With r²SCAN+rVV10, we obtain for a (0001) slab of CdI2-type SiS2 (#164) an IP of 6.76 eV.
With r²SCAN+rVV10, we obtain for a (213) slab of Ag2BeSnS4 (#121) (remark: may be polar) a surface energy γ of 0.68 J/m^2.
Calculations on Na3Pd2O4 (#63) with Meep, on r²SCAN with the gap of HSE06 yield a contrast of the reticle's dense line/space pattern of 99.7 % and a best focus (BF) difference between two pitches on the photomask of 7.3 nm.
With DEVSIM, from AMSET on HSE06's bands, we obtain for BaHgS2 (#26) an on-state current of the n-type transistor of 497 μA/μm.
With r²SCAN, we obtain for Sr2MgTeO6 (#12) an average volume per atom of 12.4 Å3/atom.
With Boltzmann equation in the hybrid HSE06, we obtain for BiInO4 (P21/c) (temperature: 300) an average κL at room temperature (HSE06, BTE) of 16.73 W/mK, a lattice thermal conductivity along the least conductive direction at room temperature (BTE, HSE06) of 14.85 W/mK, a highest-to-lowest directional ratio of lattice thermal conductivity κl at room temperature obtained by solving the BTE with HSE06 of 1.37, a mode-averaged relative phonon linewidth ⟨Γ/ω⟩ (HSE06 + BTE, 300 K) of 1.19 % and a wave-like tunneling fraction of κL at room temperature from the Boltzmann transport equation with HSE06 of 1.62 %.
Calculations on CaCN2 (#166) with r²SCANh (remark: without LO-TO splitting) yield an ω_max(Γ) of 2089 1/cm. As measured, it has a highest zone-centre phonon of 2031 cm⁻¹ (powder, IR absorption).
Calculations on wurtz-stannite Li2CdGeS4 (temperature: 300, bands: hse06, carriers: holes, doping: 19) with AMSET without the carriers' screening of phonons (r²SCAN's bands fitted to HSE06's, with spin-orbit coupling) yield a p-type carrier mobility at room temperature computed with AMSET of 9 cm²/(V s), a μh (AMSET, 300 K, second-best axis) of 5 cm²/(V s), a polar optical phonon (POP) fraction of intrinsic hole scattering at room temperature of 90 %, a polar optical phonon scattering rate of holes in the pure crystal at room temperature of 129.9 per ps, a hole mobility at p = 10¹⁹ cm⁻³ and 300 K (AMSET) of 6 cm²/(V s) and an AMSET electrical conductivity at room temperature for a hole concentration of 10¹⁹ cm⁻³ of 9 S/cm.
Calculations on a (116) slab of LaNb2Ge2 (#139) with GGA-PBEsol yield a work function φ of 3.73 eV.
With the Boltzmann equation for a metal (r²SCAN, scaled by Ziman's formula, with PBEsol's spin-orbit correction), we obtain for CaZr2Ir2 (#139) a Ziman resistivity ρe-ph at T = 77 K (r²SCAN plus SOC correction, if any) of 6.43 μΩ cm.
With r²SCAN, we obtain for Zr5VSb2 (I4/mcm) a maximum local magnetic moment of 1.00 μ_B, a net magnetization of 0.00 T, a modulus of the electron spin polarization P(EF) of 0.00 % and an E(lowest non-FM order) − E(FM) of -8 meV per magnetic atom.
With r²SCAN, we obtain for a (11-21) slab of Nb4W2Mo3 (#164) a surface energy γ of 3.17 J/m^2.